Simulation summary

| Compound | Space group | Case | Theory | Remark | Result | expt. |
|---|---|---|---|---|---|---|
| Rb2NbVS4 | P-6m2 | - | PBEsol | without LO-TO splitting | highest phonon wavenumber at q = 0 (without LO–TO splitting) 428 cm⁻¹ | - |
| Fe2InSi | P4/mmm | - | MACE-MPA-0 (machine-learned potential) | - | C$_{44}$ 66.32 GPa; isotropic Poisson ratio (VRH) 0.280; v$_L$ (polycrystal) 4.613 km s⁻¹; polycrystalline transverse sound velocity 2.550 km s⁻¹; θ$_D$ from elastic constants 354.7 K | - |
| LaHAt2 | #160 | - | r2SCAN+D3(BJ) | doubtful | electron effective mass 0.99 m_e | - |
| InGa$_4$P$_3$Sb$_2$ | Imm2, no. 44 | +1.6% strain applied along the [001] axis | N12 | - | E(ε) − E(0) 1.377 meV per atom; σ (uniaxial, tension positive) 1.226 GPa | - |
| TaNb$_2$MoC$_4$ | P-1, no. 2 | ordered P-1 structure | PET-MAD-S 1.6 (machine-learned potential) | - | ΔE$_f$ -0.53 eV/atom | - |
| thortveitite-type Mg$_2$As$_2$O$_7$ | C2/m, no. 12 | -1% strain applied along the [010] axis | PBEsol | - | mean atomic volume 11.8 Å3/atom | unstrained Mg2As2O7 (C2/m): volume = 11.77 Å³/atom (diffraction) |
| PtMg$_7$ | Fm-3m, no. 225 | - | PBEsol | - | calculated bandgap 0.00 eV | - |
| Sc$_2$Ni$_2$Ge$_3$ | Cmcm, no. 63 | under biaxial strain of -1.5% in the (001) plane, other dimensions fixed | PET-OMat-S (machine-learned potential) | - | E(ε) − E(0) 6.174 meV per atom; avg. in-plane stress (+ = tension) -4.271 GPa | - |
| La2ScAlO6 | C2/m | - | CAM-B3LYP | - | calculated E$_g$ (direct) 8.777 eV | - |
| CrVF6 | R-3 | - | GAM | - | magnetic moment per atom 0.62 Bohr magnetons per atom | - |
| Sr$_3$ZrTi$_2$O$_9$ | Cmmm, no. 65 | external pressure of 6 GPa | PBEsol | - | calculated bandgap 2.21 eV | - |
| Pt3Fe4 | R3 | - | r2SCAN | - | C$_{13}$ 129.1 GPa; C$_{33}$ 320.6 GPa; C$_{44}$ 42.08 GPa; maximum atom-resolved spin moment 3.160 μ_B; isotropic Poisson ratio (VRH) 0.421; v$_L$ (polycrystal) 4.204 km s⁻¹ | - |
| ZrMo$_2$SnSe$_8$ | P2/m, no. 10 | external pressure of 1 GPa | rev-vdW-DF2 | - | near-Fermi-level density of states (DOS, window half-width ≈ 0.4 eV) 0.464 states/eV per atom | - |
| Ta$_4$CrW$_3$N$_4$ | I4mm, no. 107 | under biaxial strain of +3% in the (001) plane | r2SCAN | doubtful | E(ε) − E(0) 42.57 meV per atom | - |
| CsGeBiBr$_6$ | P312, no. 149 | - | HISS | - | calculated E$_g$ (direct) 3.914 eV; VRH shear modulus G 3.74 GPa; aggregate Young's modulus Y (VRH) 10.11 GPa; C$_{11}$ 20.33 GPa; C$_{12}$ 12.74 GPa; C$_{13}$ 8.17 GPa | - |
| CoNi$_7$ | P-6m2, no. 187 | - | EAM (force field) | - | mean atomic volume 11.0 Å3/atom | - |